Computed values

β-SbO₂ (C2/c) by MACE-MPA-0 (machine-learned potential) → volume 13.8 Å³/atom; vs expt.: volume 12.66 Å³/atom (diffraction)
SbTe₄ (P4/mcc), +0.8% isotropic strain within the (001) plane by PET-OMat-S (machine-learned potential) → volume 34.5 Å³/atom
Ga (Cmce), at 2 GPa by PET-OMat-S (machine-learned potential) → volume 19.5 Å³/atom; vs expt.: Ga (Cmce) at ambient pressure: volume 19.59 Å³/atom (diffraction)
ZrNb₂CN₂ (Immm) by MACE-MPA-0 (machine-learned potential) → volume 11.5 Å³/atom
TaVN₂ (P4/mmm) by PET-OMAD-S (machine-learned potential) → volume 9.6 Å³/atom
Y₂AlSi₂ (Immm) by PET-OMat-S (machine-learned potential) → volume 20.4 Å³/atom; vs expt.: volume 20.17 Å³/atom (diffraction)
β-FeB (Pnma), +1.6% biaxial strain in the (001) plane by PBEsol → volume 8.0 Å³/atom; vs expt.: unstrained FeB (Pnma): volume 8.23 Å³/atom (300 K, diffraction)
ordered In₀.₅Ga₀.₂₅Al₀.₂₅Sb (Pmm2) by PET-OMAD-S (machine-learned potential) → volume 31.6 Å³/atom
gamma-MoC (P6̄m2), at 9 GPa by PBE → volume 10.2 Å³/atom
ordered BaZr₀.₅Ti₀.₅O₃ (P4mm), -3% isotropic strain within the (110) plane by PET-OMAD-S (machine-learned potential) → volume 13.2 Å³/atom
NbWRu2O8 (P2/m), +0.8% biaxial strain in the (100) plane by PBE → volume 11.3 Å³/atom
kotoite-type Mg₃B₂O₆, +0.75% isotropic strain within the (010) plane by PBEsol → volume 9.4 Å³/atom; vs expt.: unstrained Mg3B2O6 (Pnnm): volume 9.29 Å³/atom (diffraction)